Within PBEsol+D3(BJ), InGa₂AlO₆ [R-3] ((0001) plane strained biaxially by +1.5%) is found to have a calculated Eg (direct) of 2.485 eV.

In3GaSbAs3 [Amm2] was studied in SCAN0, where its calculated Eg (direct) equals 1.282 eV.

Within DFT (LDA), GaBAs₂ [P-4m2] (at 9 gigapascals) is found to have a calculated Eg (direct) of 0.546 eV.

Within SCAN0, Cs3Ag2I [P4/mmm] is found to have a calculated Eg (direct) of 2.169 eV.

Within MN15, GeSe2 [I-42d] (+3% biaxial strain in the (110) plane, other dimensions held) is found to have a calculated Eg (direct) of 4.073 eV. Experimentally, unstrained GeSe2 (P21/c) has a band gap of 2.5 eV (crystalline).

Within mTASK, Sn6Se5Te [C2/m] (remark: doubtful: the gap is so narrow that the bands may be crossed or inverted) is found to have a calculated Eg (direct) of 0.080 eV.

Within vdW-DF-cx, GaAsO₄ (gallium arsenate) [Cmmm] (cell parameters taken from AlAsO₄) is found to have a calculated Eg (direct) of 1.368 eV.

Within BLYP, Y₅GaN₆ [P2/m] (cell parameters taken from Sc₅GaN₆) (remark: doubtful: the gap is so narrow that the bands may be crossed or inverted) is found to have a calculated Eg (direct) of 0.066 eV.

Within hybrid DFT (HSE06), GaAlAsSb [P3m1] (at 6 GPa) is found to have a calculated Eg (direct) of 1.133 eV.

alpha-SnS [Pnma] (+1.5% biaxial strain in the (001) plane) was studied in hybrid DFT (HSE06), where its calculated Eg (direct) equals 1.754 eV, its ΔE vs. the undeformed cell equals 1.294 meV atom⁻¹ and its ⟨σ∥⟩ (tension positive) equals 0.535 GPa. In experiments on unstrained SnS (orthorhombic alpha, Pnma), the smallest direct gap is 1.5 eV.

Within rVV10, YHBr2 [P63/mmc] is found to have a calculated Eg (direct) of 3.472 eV.

GeSi₂ [P-3m1] ((0001) plane strained biaxially by +1.5%) was studied in GW (G₀W₀@LDA), where its calculated Eg (direct) equals 1.182 eV.

cubic indium nitride ((001) plane strained biaxially by -2.4%) was studied in hybrid DFT (HSE06), where its calculated Eg (direct) equals 0.471 eV. When unstrained InN (zincblende, F-43m) is measured, the band gap is 0.61 eV (direct).

Within WC, Cs₂MgC₂O₆ [R-3m] is found to have a calculated Eg (direct) of 3.271 eV.

Within DFT (PBEsol), CdZn₅S₆ [R3m] is found to have a calculated Eg (direct) of 1.576 eV.

Rb₃HCl₂ [P-3m1] was studied in hybrid DFT (HSE06), where its calculated Eg (direct) equals 4.802 eV.